Computed values

Compound & Symmetry & measured & Functional & Bulk elastic modulus [GPa] \\
\hline
PrRu4P12 & Im-3, #204 & bulk modulus 207 GPa (give or take 12, at room temperature, by x-ray diffraction under pressure, on a powder) & SCAN & 178 \\
hafnium tin carbide MAX phase & P63/mmc, #194 & bulk modulus 169 GPa (211 MAX phase, hexagonal, powder, 300 K, high-pressure energy-dispersive XRD in DAC) & PET-OMat, Reuss's bound at 300 K, on a structure that the potential relaxed and DFT didn't & 136 \\
diopside (CaMgSi2O6) & C2/c & bulk modulus 114 GPa (diopside, 300 K) & r2SCAN, Reuss's bound, as under hydrostatic pressure & 112 \\
wurtzite gallium nitride & P63mc, #186 & bulk modulus 210 GPa (wurtzite, 300 K, adiabatic, from the measured elastic constants) & rVV10 & 166 \\
chalcopyrite CuGaTe2 & I-42d & bulk modulus 44 GPa (chalcopyrite) & DFT (PBE) & 48 \\
copper hydride & P63mc, #186 & bulk modulus 72.5 GPa (298 K, DAC XRD compression) & rev-vdW-DF2 & 111 \\